With HSE06, we obtain for NaTl₂InF₆ (space group Fm3̄m) a computed band-gap energy of 5.43 eV.
Calculations on BeVAsO6 (space group P1) with r²SCAN yield an average volume per atom of 16.5 A^3/atom.
With r²SCAN, we obtain for RbBiCu₂F₈ (space group I422) a largest atomic magnetic moment of 0.75 Bohr magnetons, a spontaneous magnetization of 0.00 T and a min(E_non-FM) − EFM of -3 meV per magnetic atom.
With r2SCAN+U, we obtain for MnHAsO4 (space group P21/m) a K0 of 145 GPa.
With r2SCAN+rVV10, we obtain for Li₂TlVO₄ (space group I4̄2m) a net spin moment of 0.00 μB per atom.
Calculations on MnSbF₈ (space group C2) (bands: r2scan) with constrained RPA (on r2SCAN's bands without spin) yield a Hubbard parameter U of the frontier d bands in the constrained random-phase approximation of 6.5 eV, a cRPA Hund's coupling J for the frontier d bands of 0.47 eV and a U/W (cRPA, frontier d bands) of 3.23.
Calculations on HgBF₄ (space group P3m1) with r²SCAN yield an average volume per atom of 13.6 A^3/atom.
With HSE06, we obtain for HgPdSe2 (space group C2/m) a computed band-gap energy of 1.12 eV.
With HSEsol, we obtain for Sr₂ZnO₂Br₂ (space group P2₁/m) a formation enthalpy of -2.17 eV per atom.
With r²SCAN, we obtain for LaNi₄Cu₂Ge₂ (space group Cmcm) an average volume per atom of 15.0 A^3/atom.
With r²SCAN, we obtain for K2ZrSiO5 (space group P63/mmc) a density of 3.48 g/cm3, an E_compound − E_competing phases of 18 meV atom⁻¹ and an atomization energy per atom of 5.90 eV per atom.
With r²SCAN, we obtain for LuMg3 (space group P3m1) an average volume per atom of 24.3 A^3/atom.
When Cs2ThCl6 (P-3m1) is measured, the formation enthalpy is -2128 kJ/mol (298 K, solution calorimetry in hydrochloric acid). With r2SCAN+rVV10, we obtain for Cs2ThCl6 (space group Cmcm) a formation enthalpy of -2.57 eV per atom.
With r²SCAN, we obtain for BaZnPF (space group P4/nmm) a computed band-gap energy of 0.72 eV.
In experiments on WB2 (hexagonal), the density is 12.75 g/cm³. Calculations on hP12-WB₂ (space group P6₃/mmc) with GGA-PBE yield a density of 12.31 g/cm3, an E_compound − E_competing phases of 31 meV atom⁻¹, an atomization energy per atom of 7.30 eV per atom and a total DOS at the Fermi energy of 0.27 per eV per atom.
With HSE06, we obtain for Cs₂CdFe(CN)₆ (space group Fm3̄m) a computed Eg (direct) of 5.97 eV.